Computed values

Ba3Rh2In3 (Cmcm) by r²SCAN → heat of formation -0.50 eV/atom
ZrTa2Nb6 (C2/m) by r²SCAN → g(E_F) 1.36 per eV per atom
Y6Bi2AsTe3 (C2/m) by r2SCAN+rVV10 → abs(C_Q) for As 19.7 MHz, As NQR frequency ν_NQR (highest line) 9.84 MHz
Ba2ZnBi3 (Pmm2) by r2SCAN+rVV10 → product of resistivity and electron mean free path along the least favourable axis 50.8 ×10⁻¹⁶ Ω m²
BaTaO2N (P4mm) by r²SCAN → hole effective mass m_h* in the (001) plane 2.4 mₑ, hole effective mass along [001] 0.45 mₑ
BaAgAuTe2 (Cmme) by r2SCAN+rVV10 → mean atomic volume 29.7 A^3/atom
Li2ZnSnF6 (R3) by r²SCAN → density-of-states mass of conduction electrons 0.79 mₑ, CB effective density of states at room temperature 1.8e+19 cm^-3, energy distance from the lowest conduction band to the next 2.85 eV, hole eff. mass 2.5 mₑ, effective hole mass for density of states calculations 13 mₑ, effective density of states in the valence band at room temperature 1.2e+21 cm^-3
tongbaite (Cr3C2) by r²SCAN → reflectivity (450 nm) 54 %, reflectivity (550 nm) 57 %, reflectivity (633 nm) 57 %, reflectivity (650 nm) 57 %
Sc3As2 (Pnma) by r²SCAN → mean atomic volume 20.6 A^3/atom; vs lab value: volume 20.49 Å³/atom (diffraction)
Ti2Ta6V (C2/m) by r²SCAN → mean atomic volume 17.5 A^3/atom
Ti3Co2Pd (P4/mmm) by r²SCAN → reflectivity (450 nm) 50 %, reflectivity (550 nm) 44 %, reflectivity (633 nm) 46 %, reflectivity (650 nm) 46 %
C17H18O3 (P-1) by r2SCAN+rVV10 → C44 4.7 GPa, C55 8.6 GPa, C66 5.4 GPa, C14 0.1 GPa, C15 -1.2 GPa, C16 -2.9 GPa